Computed values

Within r2SCAN+rVV10, a freestanding sheet of ordered Hf₀.₅Zr₀.₅S₂ is found to have a valence band maximum below the vacuum level of 6.77 eV.
Within MACE-MPA-0 (machine-learned potential), Nb2O5 [Pbam] is found to have a cell volume per atom of 17.7 Å^3/atom. As measured, Nb2O5 (C2/c) has a volume of 11.91 Å³/atom (diffraction).
Fe2RuGa [Fm-3m] was studied in DFT-PBE, where its density of states N(E) averaged over approximately E_F ± 0.2 eV equals 1.049 states/eV per atom, its mean magnitude of the group velocity on the Fermi surface equals 2.304 10⁵ m/s, its spin polarisation of the electronic states near the Fermi level equals -39.55 % and its maximum local spin moment equals 2.143 μ_B.
Sc2ZrAs2S2 [Pmmm] was studied in DFT-PBE, where its density of states N(E) averaged over approximately E_F ± 0.2 eV equals 0.394 states/eV per atom.
tetragonal Nb₂Se₅ [I4/mmm] (under an applied pressure of 2 GPa) was studied in SevenNet-0 (machine-learned potential), where its cell volume per atom equals 39.2 Å^3/atom.
SnHfSi2O8 [Imm2] was studied in DFT-r2SCAN, where its unit-cell edge length a equals 6.345 angstrom, its lattice constant b equals 6.409 angstrom, its lattice parameter c equals 5.933 angstrom, its ρ_calc equals 6.627 g/cm^3, its mean NN distance equals 1.806 angstrom and its minimum first-shell coordination distance d_min of Hf equals 2.012 angstrom.
Within PET-OMat-S (machine-learned potential), rhombohedral PbCdSSe [R3m] is found to have a minimum optical phonon frequency ω_min at the Γ point (imaginary modes negative) of 53.84 cm⁻¹.
cubic SrTiO₃ [Pm3̄m] (-2% uniaxial deformation along [110]) was studied in PW91, where its conduction-band effective mass equals 0.56 m_0. Measurements on SrTiO3 (Pm-3m) find an electron mass of 1.8 mₑ (roughly, a density-of-states mass, at light doping, below 9 K, from the electronic specific heat, on Nb-doped single crystals).
tetragonal GeSb₂Te₄ [I4̄m2] was studied in DFT-r2SCAN, where its unit-cell edge length a equals 6.080 angstrom, its lattice parameter c equals 12.04 angstrom, its ρ_calc equals 6.165 g/cm^3 and its mean NN distance equals 3.009 angstrom. In the lab, GeSb2Te4 (stable, layered, R-3m) shows a density of 6.467 g/cm³ (calculated from lattice parameters).
rhombohedral Sr₂Hg₄CdIn [R3̄m] (ε = +1.6% along [11̄00], all other strain components zero) was studied in DFT-PBEsol, where its density of states N(E) averaged over approximately E_F ± 0.2 eV equals 0.447 states/eV per atom, its energy difference ΔE with respect to the unstrained lattice equals 1.050 meV/atom and its uniaxial tensile stress (negative in compression) equals 0.895 GPa.
hexagonal Au₂AlPbO₄ [P6̄m2] (ε_biax = +2% in the (0001) plane) was studied in DFT-PBE, where its unit-cell edge length a equals 3.248 angstrom, its lattice parameter c equals 25.57 angstrom, its ρ_calc equals 9.840 g/cm^3, its mean NN distance equals 2.087 angstrom, its minimum first-shell coordination distance d_min of Al equals 2.063 angstrom and its longest Al bond length in the first coordination shell equals 2.064 angstrom.
monoclinic W₃Ru [P2/m] was studied in DFT-PBEsol, where its calculated energy gap equals 0.00 eV.